{"formula": "cubic CuGaCr4S8", "sg": "#216", "xc": "rSCAN", "largest spin moment on one atom [μB]": 2.817, "lab value": "ordered moment = 2.47 μB (for Cr, 2 K, powder neutron diffraction)"}
{"formula": "monoclinic Ni4BiB3O10", "sg": "#8", "xc": "PBE+U", "largest spin moment on one atom [μB]": 1.800}
{"formula": "cubic FeCl3", "sg": "#221", "case": "under 4 GPa", "xc": "SCAN", "largest spin moment on one atom [μB]": 3.744, "lab value": "FeCl3 (R-3) at ambient pressure: ordered moment = 4.3 μB (for Fe, 4.2 K)"}
{"formula": "tetragonal SrRuO2S", "sg": "#123", "xc": "GGA-PBE", "remark": "doubtful", "largest spin moment on one atom [μB]": 0.358}
{"formula": "Y2Co2In", "sg": "P4/mbm", "xc": "GGA-PBE", "largest spin moment on one atom [μB]": 0.630}
{"formula": "MnS", "sg": "R-3m", "case": "-3.6% biaxial strain in the (0001) plane, other dimensions held", "xc": "GGA-PBEsol", "largest spin moment on one atom [μB]": 3.779, "mean in-plane stress, positive in tension [GPa]": -7.499, "lab value": "unstrained MnS (α, Fm-3m): ordered moment = 5 μB (for Mn, low temperature, neutron diffraction)"}
{"formula": "theophrastite (H2NiO2)", "case": "under 1 GPa", "xc": "LDA+U", "largest spin moment on one atom [μB]": 1.767, "lab value": "H2NiO2 (beta, brucite type, P-3m1) at ambient pressure: ordered moment = 2 μB (powder, for Ni, neutron diffraction)"}
{"formula": "La2MnTiO6", "sg": "Fm-3m", "xc": "GGA-PBEsol", "remark": "doubtful", "largest spin moment on one atom [μB]": 1.161}
{"formula": "tetragonal MgGd2Ge2", "sg": "#127", "case": "+1.5% strain along the [001] axis, no transverse cell relaxation", "xc": "GGA-PBE", "largest spin moment on one atom [μB]": 6.812, "energy relative to the unstrained cell [meV/atom]": 1.786, "uniaxial stress, positive in tension [GPa]": 1.775}
{"formula": "tetragonal Pb2MnO3F", "sg": "#129", "xc": "PBE+U", "largest spin moment on one atom [μB]": 3.890}
{"formula": "triclinic NaGdCl4", "sg": "#2", "xc": "PBE+U", "largest spin moment on one atom [μB]": 6.850}
{"formula": "orthorhombic NiCrO4", "sg": "#63", "case": "+1% uniaxial strain parallel to [100]", "xc": "GGA-PBEsol", "largest spin moment on one atom [μB]": 1.388, "energy relative to the unstrained cell [meV/atom]": 0.597, "uniaxial stress, positive in tension [GPa]": 1.778}
{"formula": "trigonal CeOTe", "sg": "#156", "case": "biaxially strained by -0.8% in the (11-20) plane", "xc": "DFT-LDA", "largest spin moment on one atom [μB]": 0.128}
{"formula": "orthorhombic Ag2MnInF7", "sg": "#74", "xc": "r²SCAN", "largest spin moment on one atom [μB]": 4.590}
{"formula": "PtFeBO4", "sg": "Pnma", "xc": "PBE+U", "largest spin moment on one atom [μB]": 4.270}
{"formula": "CdCl2-type CoCl2", "sg": "#166", "case": "-1.6% uniaxial strain parallel to [11-20]", "xc": "HSE", "largest spin moment on one atom [μB]": 2.685, "lab value": "unstrained CoCl2 (rhombohedral, R-3m): ordered moment = 3.1 μB (for Co, neutron diffraction)"}
{"formula": "Gd5Co2In4", "sg": "Pbam", "xc": "PBE+U", "largest spin moment on one atom [μB]": 7.060}
{"formula": "orthorhombic Sm2S3", "sg": "#62", "xc": "HSEsol", "largest spin moment on one atom [μB]": 5.040}
{"formula": "hexagonal MnSe", "sg": "#194", "case": "biaxially strained by +1.5% in the (10-10) plane", "xc": "GGA-PBEsol", "largest spin moment on one atom [μB]": 3.895, "energy relative to the unstrained cell [meV/atom]": 2.799, "mean in-plane stress, positive in tension [GPa]": 1.766}
{"formula": "monoclinic Mn6O5F7", "sg": "#5", "xc": "PBE+U", "largest spin moment on one atom [μB]": 4.170}
{"formula": "AlBi2FeO6", "sg": "R3", "xc": "PBE0", "largest spin moment on one atom [μB]": 4.194}
{"formula": "tetragonal Ti9Co2P4", "sg": "#127", "xc": "GGA-PBE", "largest spin moment on one atom [μB]": 0.000}
{"formula": "RbK5Mn2O7", "sg": "Pc", "xc": "PBE+U", "largest spin moment on one atom [μB]": 3.190}
{"formula": "tetragonal V2SO6", "sg": "#136", "xc": "PBE+U", "largest spin moment on one atom [μB]": 1.100}
{"formula": "CsLiMn3O6", "sg": "C2", "xc": "GGA-PBEsol", "largest spin moment on one atom [μB]": 3.415}
{"formula": "LiVP3O10H", "sg": "C2", "xc": "GGA-PBE", "largest spin moment on one atom [μB]": 1.816}
{"formula": "gaspéite (NiCO3)", "case": "biaxially strained by +1% in the (0001) plane", "xc": "mBJ", "largest spin moment on one atom [μB]": 1.826, "lab value": "NiCO3 (R-3c): ordered moment = 1.9 μB (for Ni, at 4.5 K, by neutron diffraction, on a powder)"}
{"formula": "monoclinic Mn3CuF8", "sg": "#10", "xc": "GGA-PBEsol", "largest spin moment on one atom [μB]": 4.098}
{"formula": "ilmenite-type MnSnO3", "sg": "#148", "xc": "HSE", "largest spin moment on one atom [μB]": 4.574}
{"formula": "triclinic Pd3Fe2PtO8", "sg": "#2", "xc": "PBE+U", "largest spin moment on one atom [μB]": 4.200}
{"formula": "Cs2MnSe2", "sg": "Ibam", "case": "on the lattice of Cs2MnTe2", "xc": "WC", "largest spin moment on one atom [μB]": 4.171}
{"formula": "orthorhombic BeMnSeS", "sg": "#25", "xc": "GGA-PBEsol", "remark": "not the ground state", "largest spin moment on one atom [μB]": 4.127}